When the Fe-Pd-Zn compound Fe₂Pd₃Zn in P4/mmm is calculated with SevenNet-0 (machine-learned potential), the volume is 14 A^3/atom.
We ran SevenNet-l3i5 (machine-learned potential) on CsRb₂TeF in P4/mmm and found that its volume is 37 A^3/atom.
We ran PET-MAD-S 1.6 (machine-learned potential) on rutile stannic oxide (+0.75% (100) biaxial strain) and found that its volume is 12 A^3/atom. In the lab, unstrained SnO2 (P42/mnm) shows a volume of 11.92 Å³/atom (diffraction).
We ran LDA on Ti3IrAgIn3 in P-6 and found that its volume is 18 A^3/atom.
When CaB₂SiO₆ in R-3 is calculated with r2SCAN, the volume is 9 A^3/atom.
When K₂MgGeTe₄ in I-42m is calculated with HISS, the volume is 34 A^3/atom.
We ran HSE06+D3(BJ) on TiSnS₃Se in Pm (pressurized to 8 GPa) and found that its volume is 18 A^3/atom.
We ran OFR2 on the copper zirconium phosphide Cu₂ZrP₂ in P-3m1 and found that its volume is 15 A^3/atom.